DFT results

Li2SrNb2O7 (I4/mmm), -2% biaxial strain in the (001) plane by DFT-PBE → V/N 11.9 A^3/atom [observed: unstrained Li2SrNb2O7 (I4/mmm): volume = 11.76 Å³/atom (diffraction)]
orthorhombic ordered Sc0.8In0.2N (Immm) by DFT-PBEsol → V/N 11.5 A^3/atom